| compound | symmetry | case | method | result | lab value |
|---|---|---|---|---|---|
| W2BaO6 | C2/m | K_Ba, 1 in 4 | r²SCAN | unit-cell parameter a 5.097 angstrom; unit-cell parameter b 8.928 angstrom; lattice constant c 5.987 angstrom; mean dopant-site bond length (CN = 6) 2.674 angstrom; atomic volume change ΔΩ/Ω0 -0.340 % | - |
| TaSi2 | P3_212 | Mo_Si, 1 in 18 | r²SCAN | unit-cell parameter a 4.780 angstrom; lattice constant c 6.648 angstrom; mean dopant-site bond length (CN = 14) 2.859 angstrom; atomic volume change ΔΩ/Ω0 1.429 % | - |
| tetradymite Bi2Te2S | - | Br_Te, 1 in 14 | r2SCAN+D3(BJ) | unit-cell parameter a 4.298 angstrom; lattice constant c 29.98 angstrom; mean dopant-site bond length (CN = 3) 3.092 angstrom; atomic volume change ΔΩ/Ω0 0.418 % | - |
| ordered Cd0.75Zn0.25S0.75Se0.25 | Pmm2 | - | HSE | unit-cell parameter a 4.107 angstrom; unit-cell parameter b 4.107 angstrom; lattice constant c 11.77 angstrom; D_calc 4.832 g/cc; mean nearest-neighbour distance 2.500 angstrom; average distance between Zn and its 4 nearest neighbours 2.394 angstrom | - |
| RhRuZrMg | F-43m | - | GGA-PBEsol | unit-cell parameter a 6.317 angstrom | - |
| Sn3Al2Zn3N8 | Pm | Ge_Sn (site 1 of 3), 1 in 6 | r²SCAN | unit-cell parameter a 5.722 angstrom; unit-cell parameter b 3.312 angstrom; lattice constant c 10.63 angstrom; mean dopant-site bond length (CN = 4) 1.869 angstrom; atomic volume change ΔΩ/Ω0 -2.630 % | - |
| ordered Hf0.25Zr0.75Bi | Pmmn | Ta_Hf, 1 in 4 | GGA-PBEsol | unit-cell parameter a 5.515 angstrom; unit-cell parameter b 11.02 angstrom; lattice constant c 6.422 angstrom; mean dopant-site bond length (CN = 10) 3.130 angstrom; atomic volume change ΔΩ/Ω0 -0.359 % | - |
| Zn3Cd2Be2S7 | Cm | - | r²SCAN | unit-cell parameter a 12.57 angstrom; unit-cell parameter b 3.756 angstrom; lattice constant c 11.55 angstrom | - |
| Rh2AuIn | P4/mmm | - | r²SCAN | unit-cell parameter a 4.412 angstrom; lattice constant c 3.301 angstrom | - |
| InNaSe2 | R-3m | Hg_In, 1 in 7 | r²SCAN | unit-cell parameter a 4.002 angstrom; lattice constant c 20.85 angstrom; mean dopant-site bond length (CN = 6) 2.835 angstrom; atomic volume change ΔΩ/Ω0 0.317 % | - |
| CoTi2 | Fd-3m | Nb_Ti (6-fold site), 1 in 16 | r²SCAN | unit-cell parameter a 11.20 angstrom; mean dopant-site bond length (CN = 6) 2.511 angstrom; atomic volume change ΔΩ/Ω0 0.868 % | - |
| CeMg2Si2 | P4/mmm | - | GGA-PBEsol | unit-cell parameter a 4.165 angstrom; lattice constant c 5.789 angstrom | a = 4.25, c = 5.765 Å (diffraction) |
| fergusonite NbYO4 | - | C_O (4-fold site), 1 in 16 | HSE | unit-cell parameter a 7.068 angstrom; unit-cell parameter b 10.99 angstrom; lattice constant c 5.093 angstrom; mean distance between the dopant and the closest atom 2.052 angstrom; atomic volume change ΔΩ/Ω0 1.902 % | - |
| IrCrVSi | F-43m | In_Si, 25% In | r²SCAN | unit-cell parameter a 5.931 angstrom; mean dopant-site bond length (CN = 8) 2.636 angstrom; atomic volume change ΔΩ/Ω0 4.469 % | - |
| Cr2La2C3 | C2/m | Cu_Cr, 1 in 8 | r²SCAN | unit-cell parameter a 10.40 angstrom; unit-cell parameter b 3.612 angstrom; lattice constant c 5.862 angstrom; mean dopant-site bond length (CN = 4) 2.092 angstrom; atomic volume change ΔΩ/Ω0 0.373 % | - |
| GaMnGe | P4/nmm | Ti_Mn, 1 in 8 | GGA-PBEsol | unit-cell parameter a 3.889 angstrom; lattice constant c 5.870 angstrom; mean dopant-site bond length (CN = 12) 2.670 angstrom; atomic volume change ΔΩ/Ω0 2.663 % | - |
| Ba3ZnN2O | P4/mmm | Se substituting for N, 1 in 8 | r²SCAN | unit-cell parameter a 4.164 angstrom; lattice constant c 9.334 angstrom; mean distance between the dopant and the closest atom 2.217 angstrom; atomic volume change ΔΩ/Ω0 4.665 % | - |
| In2Rb2As2O | C2/m | - | r²SCAN | unit-cell parameter a 13.07 angstrom; unit-cell parameter b 4.305 angstrom; lattice constant c 8.070 angstrom; D_calc 4.834 g/cc; mean nearest-neighbour distance 2.544 angstrom; β angle of the conventional unit cell 121.1 degrees | - |
| Al7RhRu6 | P4/mmm | Ni_Ru (site 3 of 3), 8.33% Ni | r²SCAN | unit-cell parameter a 2.971 angstrom; lattice constant c 20.86 angstrom; mean dopant-site bond length (CN = 8) 2.568 angstrom; atomic volume change ΔΩ/Ω0 -0.737 % | - |
| Ge5Si7 | Pmm2 | - | r²SCAN | unit-cell parameter a 3.909 angstrom; unit-cell parameter b 3.914 angstrom; lattice constant c 16.57 angstrom | - |
| ordered Hf0.5Ti0.5VGe | I4mm | Ta_V, 1 in 10 | r²SCAN | unit-cell parameter a 3.668 angstrom; lattice constant c 14.21 angstrom; mean dopant-site bond length (CN = 8) 2.676 angstrom; atomic volume change ΔΩ/Ω0 1.144 % | - |
| Au4Pd3Y | I4/mmm | - | r²SCAN | unit-cell parameter a 4.150 angstrom; lattice constant c 16.22 angstrom; D_calc 14.22 g/cc; mean nearest-neighbour distance 2.834 angstrom; shortest interatomic contact 2.800 angstrom | - |
| Ca2CuO3 | Immm | Sn substituting for Ca, 1 in 10 | r²SCAN | unit-cell parameter a 3.276 angstrom; unit-cell parameter b 3.795 angstrom; lattice constant c 12.14 angstrom; mean dopant-site bond length (CN = 7) 2.528 angstrom; atomic volume change ΔΩ/Ω0 1.492 % | - |
| Sn3ZrS8 | P3m1 | - | HSE06+D3 | unit-cell parameter a 3.652 angstrom; lattice constant c 24.39 angstrom | - |
| K2LiGaF6 | Fm-3m | Ge substituting for Ga, 1 in 4 | r²SCAN | unit-cell parameter a 7.966 angstrom; mean dopant-site bond length (CN = 6) 1.986 angstrom; atomic volume change ΔΩ/Ω0 1.567 % | - |
| GaY8Se4S3 | R-3m | I_Se (site 2 of 2), 6.25% I | r²SCAN | unit-cell parameter a 8.028 angstrom; lattice constant c 20.13 angstrom; mean dopant-site bond length (CN = 6) 3.106 angstrom; atomic volume change ΔΩ/Ω0 0.878 % | - |
| Mo3Nb2 | P4/mmm | - | r²SCAN | unit-cell parameter a 3.204 angstrom; lattice constant c 16.06 angstrom | - |
| YRu4P2 | P42/mnm | Os substituting for Ru, 1 in 16 | r²SCAN | unit-cell parameter a 7.443 angstrom; lattice constant c 3.764 angstrom; mean dopant-site bond length (CN = 9) 2.598 angstrom; atomic volume change ΔΩ/Ω0 0.118 % | - |
| AlGa4In2Sb7 | Imm2 | - | r²SCAN | unit-cell parameter a 4.427 angstrom; unit-cell parameter b 31.02 angstrom; lattice constant c 6.253 angstrom | - |
| Zn5CdS6 | Cm | - | r²SCAN | unit-cell parameter a 20.15 angstrom; unit-cell parameter b 3.851 angstrom; lattice constant c 6.332 angstrom | - |
| ordered Ga0.5Al0.5Bi | R3m | - | r²SCAN | unit-cell parameter a 4.500 angstrom; lattice constant c 22.03 angstrom | - |
| Zn5Sr | P6/mmm | Al_Zn (6-fold site), 1 in 30 | r²SCAN | unit-cell parameter a 5.484 angstrom; lattice constant c 4.206 angstrom; mean dopant-site bond length (CN = 6) 2.647 angstrom; atomic volume change ΔΩ/Ω0 0.293 % | - |